At the SevenNet-l3i5 (machine-learned potential) level, Li2NbOsS6 (lithium niobium osmium sulfide) (R-3, rhombohedral) (8 GPa) shows a volume of 16 Å³ per atom.

At the RPBE+D3 level, InGaSb2 (P3m1) shows a volume of 33 Å³ per atom.

At the DFT-PBE level, HCdOCl (P63mc) shows a volume of 16 Å³ per atom. When it is measured, the volume is 14.87 Å³/atom (diffraction).

According to DFT-PBEsol, SrCa2F6 (strontium calcium fluoride) (I4/mmm, tetragonal) (uniaxial strain ε = -1.5% along [100]) has a volume of 14 Å³ per atom.

At the PET-OMAD-S (machine-learned potential) level, 4H-silicon carbide (initialized in form 1 of P63mc) shows a volume of 10 Å³ per atom. Experimentally, SiC (R3m) has a volume of 10.35 Å³/atom (diffraction).

According to PET-OMAD-S+D3(BJ) (machine-learned potential), Cd3HgTe4 (P3m1) (+1% biaxial strain in the (0001) plane) has a volume of 33 Å³ per atom.

At the PET-OMAD-S (machine-learned potential) level, B2InN3 (Cmc21, orthorhombic) (ε_biax = +0.75% in the (100) plane) shows a volume of 8 Å³ per atom.

At the DFT-PBEsol level, Cu2ZnSnS4 (I-4) (-1.6% biaxial strain in the (001) plane) shows a volume of 19 Å³ per atom. Measurements on unstrained Cu2ZnSnS4 (I-4) find a volume of 20.02 Å³/atom (293 K, diffraction).

At the PBE+D3(BJ) level, In8Te3Se3S2 (P3m1) shows a volume of 30 Å³ per atom.

According to DFT-PBE, Ge3Si (P-4m2, tetragonal) (uniaxial strain ε = +1.5% along [100]) has a volume of 23 Å³ per atom.

At the MACE-MPA-0 (machine-learned potential) level, Cd5Zn2SSe6 (R3m) (+3% biaxial strain in the (10-10) plane) shows a volume of 29 Å³ per atom.

At the RPBE level, zinc-blende lead selenide shows a volume of 43 Å³ per atom. Experimentally, PbSe (Fm-3m) has a volume of 28.45 Å³/atom (120 K, diffraction).

According to DFT-r2SCAN, cubic lanthanum ferrite (remark: doubtful) has a volume of 12 Å³ per atom. As measured, LaFeO3 (Pnma) has a volume of 12.11 Å³/atom (diffraction).

At the DFT-PBE level, Ba2SrSn3O9 (P-3m1) shows a volume of 14 Å³ per atom.

According to DFT-PBE, MgSnZn2O4 (C2/m) has a volume of 12 Å³ per atom.

At the MACE-MPA-0 (machine-learned potential) level, InAlO3 (R3m) (-2.25% biaxial strain in the (10-10) plane) shows a volume of 11 Å³ per atom.

At the PET-OMAD-S (machine-learned potential) level, GaAlP2 (gallium aluminum phosphide) (P3m1, trigonal) (4 GPa) shows a volume of 19 Å³ per atom.

According to PET-OMat-S (machine-learned potential), CNTi2 (Pmm2, orthorhombic) (uniaxial strain ε = +0.8% along [010]) has a volume of 10 Å³ per atom.

At the EAM (force field) level, Co2PtNi2 intermetallic (R3m, rhombohedral) shows a volume of 12 Å³ per atom.

At the PET-OMAD-S (machine-learned potential) level, Sc3Nb3Bi2 intermetallic (Amm2, orthorhombic) (2 GPa) shows a volume of 20 Å³ per atom.

At the MACE-MPA-0 (machine-learned potential) level, C3Ge7Sn2 (P3m1, trigonal) shows a volume of 19 Å³ per atom.

At the DFT-PBEsol level, ScInO3 (scandium indium oxide) (R32, rhombohedral) (uniaxial strain ε = +1% along [1-100]) shows a volume of 12 Å³ per atom.

According to DFT-PBE, ramsdellite manganese dioxide (ε_biax = +1.5% in the (001) plane) has a volume of 10 Å³ per atom. Experiment gives unstrained MnO2 (Pnma) a volume of 9.96 Å³/atom (diffraction).

At the DFT-PBE level, NiAs-type chromium antimonide shows a volume of 21 Å³ per atom. In the lab, CrSb (P63/mmc) shows a volume of 19.88 Å³/atom (diffraction).

According to DFT-r2SCAN, S7SeZr4 (R3m, rhombohedral) has a volume of 24 Å³ per atom.

According to r2SCAN+D4, Al4PS3Sb (P-6m2, hexagonal) (4 GPa) has a volume of 20 Å³ per atom.

According to PET-OMat-S (machine-learned potential), Ni3Sn4 intermetallic (C2/m, monoclinic) (ε_biax = -3% in the (100) plane) has a volume of 18 Å³ per atom. Experiment gives unstrained Ni3Sn4 (C2/m) a volume of 17.86 Å³/atom (diffraction).

At the DFT (LDA) level, AsO4Ta (Cmmm, orthorhombic) shows a volume of 12 Å³ per atom.

According to PET-OMat-S (machine-learned potential), FeNi intermetallic (P3m1, trigonal) has a volume of 11 Å³ per atom. In the lab, FeNi (P4/mmm) shows a volume of 11.49 Å³/atom (diffraction).

At the PET-OMAD-S (machine-learned potential) level, K2TaVO6 (Amm2) (-0.75% biaxial strain in the (001) plane) shows a volume of 12 Å³ per atom.

At the rev-vdW-DF2 level, cubic germanium telluride (Fm-3m, cubic) shows a volume of 27 Å³ per atom. Experimentally, GeTe (Fm-3m) has a volume of 27.16 Å³/atom (diffraction).

At the PET-OMat-S (machine-learned potential) level, Ga5N2As3 (C2) (-2% biaxial strain in the (100) plane) shows a volume of 18 Å³ per atom.